Simulation summary

[r2SCAN+rVV10] Co4Ga3Ta (I4/mmm, no. 139), (100) slab, t_film = 8.2 Å: E_vac − E_F = 4.72 eV
[rMS-RPBEl] Cu2InAlO4 (Imm2), Ge substituting for Al, 1 in 4 (remark: doubtful: it includes the strain energy of another functional's geometry): ΔE_sub = 4.71 eV
[WC+SOC] PtRu (P4/mmm, no. 123): density of states N(E) averaged over approximately E_F ± 0.2 eV = 1.405 states/eV per atom, average band velocity magnitude at E_F = 4.370 10⁵ m/s
[r2SCAN meta-GGA] CuInMg2S4 (I-42m, no. 121), (100) slab, t_film = 11.2 Å: CBM depth below vacuum = 3.62 eV
[r2SCAN meta-GGA] Cr3Rh4 (C2/m), (100) surface, 8.2 Å film (remark: doubtful): average distance from each atom to its closest neighbor = 2.534 Å, slab thickness d between the centres of the outermost atoms = 7.927 Å, separation of the closest pair of atoms = 2.494 Å
[r2SCAN meta-GGA] HfO12Sn3Zn4 (P-1, no. 2): computed bandgap = 2.54 eV
[r2SCAN meta-GGA] AlCoCu6 (R-3m, no. 166), (11-20) slab, t_film = 6.0 Å: total magnetic moment per atom = 0.24 μB per atom
[r2SCAN+D3(BJ)-ATM] NbOBr2 (C2), sheet, 2 layers: ionization potential = 5.95 eV
[r2SCAN meta-GGA] MgMn2P2O8F2 (P-1), neutral Mn vacancy (site 1 of 2), 30-atom cell: average outward relaxation of the first-neighbor shell around the defect = 0.208 Å, maximum host-atom displacement Δr_max = 0.403 Å
[HSE06 hybrid DFT] Fe2Al, (0001) film, about 10 Å thick ({111} on the underlying cubic axes), with Co for the outermost Fe: computed bandgap = 0.00 eV
[DFT-LDA] CaCu2S2 (P-3m1, no. 164), (11-20) slab, t_film = 11.5 Å: ionization potential = 4.29 eV
[r2SCAN meta-GGA] AgAl2Zr2 (P4/mbm, no. 127), (100) slab, t_film = 13.2 Å: surface energy = 1.88 J/m²
[r2SCAN+rVV10] Ge3S3Sc2Te3 (R3m, no. 160), P_{S} center (site 3 of 3), P doping level: 16.7%: cell parameter a = 3.875 Å, unit-cell parameter c = 62.92 Å, average of the 3 shortest interatomic distances from the doping site = 2.436 Å, atomic volume change ΔΩ/Ω_0 = -0.858 %
[MACE-MPA-0 (machine-learned potential)] CoFe6 (R-3m, no. 166), neutral Va_{Fe} center (next to 8 Fe), 28-atom host supercell, Co-rich regime: E_f = 1.99 eV
[r2SCAN meta-GGA] Cu8Si (I4/mmm, no. 139), (110) slab, t_film = 16.0 Å: E_vac − E_F = 4.53 eV
[HISS] Fe2Ge (I4/mmm, no. 139), (101) slab, t_film = 11.3 Å: total magnetic moment per atom = 1.96 μB per atom
[HSE06+D3(BJ)] BrIPb (R-3m, no. 166), neutral Pb_{i} center, vs. pure elements, 24 atoms/cell (remark: doubtful: it includes the strain energy of another functional's geometry): E_f = 1.70 eV
[PET-MAD-S 1.6 (machine-learned potential)] ordered Ba0.5Sr0.5PtAl6 (I4/mmm, no. 139): polycrystalline shear wave velocity = 3.206 km/s, elastic Debye temperature θ_D = 387.7 K
[HSE06 hybrid DFT] AlCu2Se4Zn (I-42m, no. 121), Cd_{Al} center, 1 of 4 replaced: ΔE_sub = 2.03 eV
[PBEsol+DMFT] AsCoPd5 (P4/mmm, no. 123): largest persistent d-electron local moment in the paramagnet = 1.932 Bohr magnetons, highest instantaneous on-site magnetic moment of the d electrons = 2.022 Bohr magnetons
[HSEsol] N3Y4 (I4/mmm, no. 139): density of states N(E) averaged over approximately E_F ± 0.2 eV = 0.249 states/eV per atom
[r2SCAN meta-GGA] ordered Ga0.375Al0.625As (Cm, no. 8), Sn_{Al} center (site 3 of 4), 1 of 20 replaced: computed maximum gap around the Fermi energy = 1.440 eV, computed ε(lowest unoccupied) − ε(highest occupied) = 0.000 eV
[SG4] Ag4BaPd2 (I4/mmm, no. 139), (100) slab, t_film = 10.5 Å: density of states N(E) averaged over approximately E_F ± 0.2 eV = 0.372 states/eV per atom
[r2SCAN+D3(BJ)] ordered SnS1.6Se0.4 (C2/m, no. 12), two-dimensional crystal, 1L nanosheet: CBM depth below vacuum = 5.17 eV
[DFT (PBEsol)] CuIrTi4, (110)-oriented slab, approximately 8 Å thick: E_vac − E_F = 4.13 eV
[HSEsol] Ni2SnZr (P6_3/mmc, no. 194), (10-10) slab, t_film = 11.0 Å (remark: doubtful: it includes the strain energy of another functional's geometry): surface energy = 2.37 J/m²
[HSE12] Pd4Yb3 (R-3, no. 148): density of states N(E) averaged over approximately E_F ± 0.4 eV = 0.299 states/eV per atom
[HSE06 hybrid DFT] As2Zn (P2_1/c, no. 14): computed maximum gap around the Fermi energy = 0.902 eV, computed ε(lowest unoccupied) − ε(highest occupied) = 0.902 eV; vs experiment: band gap 0.98 eV (300 K, exciton line in transmission plus binding energy)
[r2SCAN meta-GGA] Mg2Ga (P-62m), (10-10) surface, 14.0 Å film: surface energy = 0.69 J/m²
[r2SCAN meta-GGA] Ca5MgZn2 (Fmmm, no. 69): cell parameter a = 11.57 Å, unit-cell parameter b = 11.57 Å, unit-cell parameter c = 15.06 Å
[GW (G0W0 from r2SCAN)] AgBO2 (I-42d, no. 122), (110) slab, t_film = 8.2 Å: computed direct band gap = 3.907 eV
[vdW-DF] O6PbSc2Zr (R3, no. 146), neutral Va_{O} center (site 1 of 2), calculated in a cell of 30 atoms: computed maximum gap around the Fermi energy = 1.601 eV, computed ε(lowest unoccupied) − ε(highest occupied) = 1.072 eV